First-principles data

At the r2SCAN meta-GGA level, ScZn3InO6 (R3m, rhombohedral) (under an applied pressure of 2 GPa) shows a volumetric change of -1.255 %. At the r2SCAN+D3(BJ) level, ordered Hf0.2Ti0.8S0.8Se1.2 (P3m1, trigonal) (-3.6% axial strain in the [1-100] direction) shows a lattice parameter a of 3.443 Å, a length of lattice vector c of 29.90 Å, a ρ of 5.148 g/cc, an average distance from each atom to its closest neighbor of 2.481 Å, a smallest first-neighbour distance of selenium of 2.515 Å and a maximum distance from Se to its first-shell neighbors of 2.623 Å. According to PET-OMAD-S (machine-learned potential), Ta3TiV2N6 (P-6, hexagonal) has an atomic volume of 10.3 Å³/atom. At the vdW-DF-cx level, Hf2SnS4Se2 (P-3m1, trigonal) shows a ΔE_f of -1.25 eV/atom. At the DFT (PBEsol) level, RbTlPb2Cl6 (R3) shows an ε(0) of 16.8. At the PET-MAD-S 1.6 (machine-learned potential) level, ordered Rb0.5K1.5N2F (Cm, monoclinic) shows a lowest zone-center optical phonon frequency (negative if imaginary) of 69.70 cm⁻¹. According to mBEEF, scheelite-type HfSiO4 (I41/a) has an atomic volume of 9.6 Å³/atom. In the lab, HfSiO4 (I41/amd) shows a volume of 10.73 Å³/atom (diffraction). According to PET-OMat-S (machine-learned potential), CoNi2In2 (P3m1, trigonal) (remark: without LO-TO splitting) has a highest-frequency Γ mode without LO–TO splitting of 226 cm⁻¹. According to optB86b-vdW, ordered GaSi0.75Ge0.25Te (Cm, monoclinic) (remark: doubtful: it includes the strain energy of another functional's geometry) has a mixing energy relative to GaGeTe and GaSiTe in the R-3m structure of 2.443 meV atom⁻¹. At the HSEsol+SOC level, RuAl7 (P2/m) shows a computed band-gap energy of 0.00 eV. According to DFT (PBEsol), Ga2BP3 (P3m1, trigonal) (remark: doubtful) has an ε(0) of 12.0. According to GW (G0W0 from r2SCAN), WMo3SSe7 (P3m1) has a computed band-gap energy of 1.05 eV. According to rMS-RPBEl, ZnSnPAs (I212121) has a computed direct band gap of 0.550 eV. According to DFT-LDA, Pb3CdS4 (R-3m, rhombohedral) has a hole effective mass (harmonic mean over directions) of 0.243 mₑ. According to r2SCAN meta-GGA, ScI3 (R-3, rhombohedral) ((0001) biaxial strain, ε_∥ = +3%, ε_⊥ = 0) has a computed direct band gap of 2.577 eV. According to MACE-MPA-0 (machine-learned potential), WFe3 (Pm-3m, cubic) has a ΔE_f of 0.06 eV/atom. At the r2SCAN meta-GGA level, ordered PbSe0.5S0.25Te0.25 (Cmmm, orthorhombic) shows a lowest zone-center optical phonon frequency (negative if imaginary) of 15.94 cm⁻¹. According to HSE06 hybrid DFT, Mg4SbPN6 (Cm, monoclinic) has a computed direct band gap of 3.949 eV and a hole effective mass (harmonic mean over directions) of 1.323 mₑ. At the rVV10 level, BiSbOS2 (P4/nmm, tetragonal) (ε_biax = -1.5% in the (001) plane) shows an atomic volume of 21.5 Å³/atom. At the r2SCAN+SOC level, TaNbPd4 (Pmmm) shows a computed band-gap energy of 0.00 eV. According to HSE06+BSE, YSBr (Pmmn) has a 589 nm refractive index with excitonic contributions included of 2.438. According to r2SCAN+SOC, BaCdCu2P2 (P-3m1, trigonal) has an atomic volume of 19.4 Å³/atom. According to PET-OMat-S (machine-learned potential), ZrTi2CdIn2 (I4/mmm, tetragonal) has an atomic volume of 20.1 Å³/atom. At the MACE-MPA-0 (machine-learned potential) level, Zr3NbO8 (P-43m, cubic) shows a Voigt–Reuss–Hill shear modulus of 48.32 GPa, a VRH Young's modulus of 134.6 GPa, an elastic stiffness c11 of 365.4 GPa, an elastic stiffness c12 of 131.3 GPa, an elastic stiffness c44 of 24.12 GPa and a VRH Poisson's ratio of 0.393.